Computed values

Compound; Space group; System; Theory; Remark; Result; experiment
intermetallic AuCu2Zn; I-4m2, tetragonal; -; PBEsol; "doubtful: differences from other cells or methods may come from unequal k-meshes, smearings or other settings; without LO-TO splitting"; highest phonon wavenumber at q = 0 (without LO–TO splitting) 205 1/cm; -
2H-WS2; P63/mmc, hexagonal; -; rev-vdW-DF2; without LO-TO splitting; highest phonon wavenumber at q = 0 (without LO–TO splitting) 432 1/cm; highest zone-centre phonon = 438 cm⁻¹ (at 300 K, by infrared reflectance, on a pressed pellet)
magnesium cadmium zinc telluride (Mg2Cd2ZnTe5); R3m, rhombohedral; -; r2SCAN; -; V/N 33.3 A^3/atom; -
AlB2-type VB2; -; -; r2SCAN; -; "mean density of states in a window of roughly ±0.4 eV centred on EF 0.372 states/eV per atom; directionally averaged bare plasma frequency 6.146 eV; in-plane Drude plasma frequency 5.793 eV; Drude ħω_p (c-axis component) 6.797 eV; directionally averaged resistivity–mean free path product 7.257 10⁻¹⁶ Ω m²; ρ0λ within the basal plane 7.955 10⁻¹⁶ Ω m²"; -
intermetallic YbNi4Zn; F-43m, cubic; -; BEEF-vdW; 4f levels left out; theoretical energy band gap 0.00 eV; -
palladium selenide (PdSe2); Pbca, orthorhombic; +2% uniaxial strain parallel to [100]; PBEsol; -; "strain energy per atom 0.645 meV per atom; σ (uniaxial, tension positive) 0.817 GPa"; -
copper zirconium phosphide (CuZrP2); P4/nmm, tetragonal; -; PBEsol; -; "Hill shear modulus 71.71 GPa; E_VRH 185.6 GPa; second-order elastic constant C11 250.6 GPa; second-order elastic constant C12 103.8 GPa; second-order elastic constant C13 104.1 GPa; second-order elastic constant C33 230.2 GPa"; -
tungsten titanium oxide (WTi2O6); C2, monoclinic; -; PBEsol; -; "longitudinal wave velocity of the polycrystalline aggregate 4.975 km/s; polycrystalline transverse sound velocity 1.644 km/s; θD from elastic constants 202.6 K"; -
CsKRb2Ag4Te4; I4mm, tetragonal; -; r2SCAN+D4; doubtful; hole eff. mass (directional harmonic avg.) 0.468 m_0; -
VNiGa; I4mm; -; MACE-MPA-0 (machine-learned potential); -; lowest ω_opt(Γ) (< 0 if imaginary) 157.2 1/cm; -
Sc6As3Te2Se; C2/m, monoclinic; -; PBEsol; -; "mean density of states in a window of roughly ±0.4 eV centred on EF 0.435 states/eV per atom; Hill shear modulus 51.76 GPa; E_VRH 128.5 GPa; highest zone-center phonon frequency of the computed cell 267.6 1/cm; excess enthalpy over a mechanical mixture of R-3m Sc2AsSe and R-3m Sc2AsTe 12.36 meV per atom; Poisson's ratio (Voigt–Reuss–Hill average) 0.241"; -
Lu4SnC2Bi; P-6m2, hexagonal; -; HSEsol; -; "second-order elastic constant C33 181.6 GPa; second-order elastic constant C44 55.06 GPa; Poisson's ratio (Voigt–Reuss–Hill average) 0.244; longitudinal wave velocity of the polycrystalline aggregate 4.030 km/s; polycrystalline transverse sound velocity 2.346 km/s; θD from elastic constants 283.5 K"; -
HfTa2Pt2S10; C2/m; +1.5% biaxial strain in the (100) plane; rVV10; without LO-TO splitting; highest phonon wavenumber at q = 0 (without LO–TO splitting) 353 1/cm; -
ordered GaTe0.5Se0.5; R3m, rhombohedral; -; MACE-MPA-0+D3(BJ) (machine-learned potential); -; "Hill shear modulus 18.42 GPa; E_VRH 46.38 GPa; second-order elastic constant C11 73.02 GPa; second-order elastic constant C12 21.76 GPa; second-order elastic constant C13 15.60 GPa; second-order elastic constant C33 45.89 GPa"; -
KAsF4; C2, monoclinic; +1.5% biaxial strain in (001), no Poisson relaxation; r2SCAN; -; "avg. NN distance rNN 1.984 Å; d_max from As to its first coordination shell 1.930 Å"; -
Ta2TiSi2C5; P3m1, trigonal; -4.5% biaxial strain in (11-20), no Poisson relaxation; r2SCAN; -; lowest ω_opt(Γ) (< 0 if imaginary) 44.91 1/cm; -
intermetallic AuCu2Sn; I-4m2, tetragonal; -; PBEsol; doubtful; average electron speed at the Fermi level 8.943 10⁵ m/s; -
HfW2O8; P-3m1; -; vdW-DF-C09; doubtful: it includes the strain energy of another functional's geometry; heat of formation -2.63 eV per atom; -
cesium zinc chloride (Cs2ZnCl5); P4/mmm, tetragonal; -; r2SCAN+SOC; -; V/N 32.2 A^3/atom; -
cesium zinc hydride (Cs2ZnH4); I4/mmm, tetragonal; -; r2SCAN; -; V/N 18.4 A^3/atom; -
K2YBiSeS3; Pm; -; PBEsol; -; heat of formation -1.36 eV per atom; -
niobium tantalum tungsten silicide (NbTaW2Si2); Fmm2, orthorhombic; cell parameters taken from HfTaW2Si2; r2SCAN; without LO-TO splitting; highest phonon wavenumber at q = 0 (without LO–TO splitting) 449 1/cm; -
In4GeSb2S; I-42m; -; PBEsol; -; V/N 31.0 A^3/atom; -
MgZn2O3; I-4m2; at 10 GPa; PBEsol; -; V/N 11.1 A^3/atom; -